Formula & Space group & System & Functional & Remark & Result & measured \\
\hline
W$_2$SeTe$_3$ & No. 156 & - & r2SCAN+rVV10 & - & calculated band gap E$_g$ 0.85 eV & - \\
YScAlN$_3$ & No. 107 & - & GGA-PBE & - & lowest zone-center optical phonon frequency (negative if imaginary) -222.5 1/cm & - \\
Hf$_2$CN & No. 10 & - & optB88-vdW & doubtful: it includes the strain energy of another functional's geometry & total-energy difference E − E(ordered Pm) -5.121 meV/atom & - \\
Sr$_2$TiZrO$_6$ & No. 123 & - & GGA-PBEsol & doubtful & electron effective mass 0.65 m₀ & - \\
RbAuO$_2$ & No. 63 & - & PET-OMAD-S (machine-learned potential) & - & volume 21.6 Å³ per atom & volume 20.89 Å³/atom (diffraction) \\
HfSiC$_2$ & No. 156 & ordering with P3m1 symmetry, 25% of pairs unlike & MACE-MPA-0 (machine-learned potential) & - & volume 13.3 Å³ per atom & - \\
Cu$_6$AsPO$_8$ & No. 195 & - & SevenNet-l3i5 (machine-learned potential) & - & volume 11.5 Å³ per atom & - \\
NaGe$_2$ & No. 164 & lattice fixed to that of SrGe$_2$ & GGA-PBEsol & - & density of electronic states g(E) within roughly 0.2 eV on either side of the Fermi level 0.469 states/eV per atom; average v$_F$ 5.069 10⁵ m/s & - \\
ScCu2InO4 & C2/m & +1% uniaxial strain along [001] & GGA-PBEsol & doubtful & minimum first-shell distance around Cu 1.816 angstrom & - \\
SrCuOTe & Cmcm & - & GGA-PBEsol & - & density of electronic states g(E) within roughly 0.2 eV on either side of the Fermi level 0.520 states/eV per atom & - \\
AgGeVO$_5$ & No. 15 & - & PBE+U & - & largest local magnetic moment (spin contribution) 0.000 μ_B & - \\
ScSbO$_4$ & No. 82 & - & GGA-PBE & doubtful: it includes the strain energy of another functional's geometry & formation energy from the elements -2.07 eV atom⁻¹ & - \\
SnSiO$_4$ & No. 216 & - & revPBE & - & calculated band gap E$_g$ 2.74 eV & - \\
titanium monosilicide & No. 65 & biaxial ε$_∥$ = +1.5%, (001) plane & r²SCAN & - & volume 14.7 Å³ per atom & - \\
TiGe3Si2N8 & Pm & - & r²SCAN & - & volume 11.9 Å³ per atom & - \\
Sn$_5$SbAs$_6$ & No. 8 & biaxial ε$_∥$ = -0.5%, (100) plane & PET-OMAD-S (machine-learned potential) & - & volume 24.5 Å³ per atom & - \\
LuCoGa$_5$ & No. 123 & ε_[001] = -2%, uniaxial & SevenNet-l3i5 (machine-learned potential) & - & total energy per atom referenced to zero strain 1.959 meV/atom; uniaxial stress (tension positive) -1.827 GPa & - \\
NaLiO & No. 216 & - & r2SCAN+D3(BJ) & doubtful: it includes the strain energy of another functional's geometry & formation energy from the elements -1.56 eV atom⁻¹ & - \\
tungsten trioxide & No. 129 & - & GW (G0W0 from PBE) & - & calculated band gap E$_g$ 1.08 eV & WO3 (P21/c): band gap 2.75 eV (crystalline) \\
Ca2Hf2SiCl5 & Immm & on the lattice of Sr2Hf2SiCl5 & vdW-DF2 & doubtful & density of electronic states g(E) within roughly 0.2 eV on either side of the Fermi level 0.337 states/eV per atom & - \\
18H-silicon carbide & - & biaxial ε$_∥$ = +1%, (11$\bar{2}$0) plane & PET-MAD-S 1.6 (machine-learned potential) & - & volume 10.5 Å³ per atom & unstrained SiC (R3m): volume 10.33 Å³/atom (diffraction) \\
TaNbSi$_2$ & No. 166 & - & GGA-PBE & - & formation energy from the elements -0.13 eV atom⁻¹ & - \\
B2 cobalt aluminide & No. 221 & - & GGA-PBE & - & elastic stiffness coefficient c$_{44}$ 142.6 GPa; Hill-averaged Poisson ratio 0.243; isotropic aggregate V$_P$ 7.291 km s⁻¹; shear sound speed (polycrystalline) 4.246 km s⁻¹; Debye temperature derived from elastic moduli 619.4 K & Debye temperature 630 K (calorimetric, adiabatic low-temperature calorimetry) \\
Mo$_4$S$_3$Se$_5$ & No. 6 & ε_[100] = +0.5%, uniaxial & PET-OMAD-S+D3(BJ) (machine-learned potential) & - & total energy per atom referenced to zero strain 0.257 meV/atom; uniaxial stress (tension positive) 0.915 GPa & - \\